Computed values

Within MS2, MnZrO3 in R3c (remark: doubtful) is found to have a hole mass (harmonic mean over directions) of 5.741 m_e.

Within PBEsol, CaLu2ZrO6 in R3 (remark: doubtful) is found to have a hole mass (harmonic mean over directions) of 3.487 m_e.

C2As2O6S2 in C2/c (at 6 GPa) was studied in mBEEF, where its hole mass (harmonic mean over directions) equals 0.884 m_e.

Within LDA+U, MgZn3Se4 in P3m1 is found to have a hole mass (harmonic mean over directions) of 0.292 m_e.

InTaO4 in Cmcm ((001)-plane biaxial strain: -0.8%) was studied in r2SCAN, where its hole mass (harmonic mean over directions) equals 1.458 m_e, its energy relative to the unstrained cell equals 1.003 meV/atom and its mean in-plane stress, positive in tension equals -1.357 GPa.

Within WC, NaCuBi2O2S2 in P-4m2 is found to have a hole mass (harmonic mean over directions) of 0.833 m_e.

Within r2SCAN, ScB4Sb5 in I-4 is found to have a hole mass (harmonic mean over directions) of 0.423 m_e.

NaAg3HfTe4 in P-43m was studied in PBEsol, where its hole mass (harmonic mean over directions) equals 0.462 m_e.

Within SCAN+rVV10, Li2HgSiSe4 in Ama2 (remark: doubtful) is found to have a hole mass (harmonic mean over directions) of 0.383 m_e.

m-ZrO2 (sheared by +2.25% between the [100] and [010] axes) was studied in HSE06 (remark: doubtful), where its hole mass (harmonic mean over directions) equals 2.466 m_e.

Within PBEsol, SrAg2S2 in I41/amd (+1.5% uniaxial strain along [100]) is found to have a hole mass (harmonic mean over directions) of 0.418 m_e, an energy relative to the unstrained cell of 0.855 meV/atom and a uniaxial stress, positive in tension of 0.845 GPa.

In experiments on ZrS3 (P21/m) at ambient pressure, the hole mass is 0.49 m_e (along a, nano-ARPES). Within rev-vdW-DF2, ZrS3 in Cmcm (at 4.5 GPa) (remark: doubtful) is found to have a hole mass (harmonic mean over directions) of 1.358 m_e.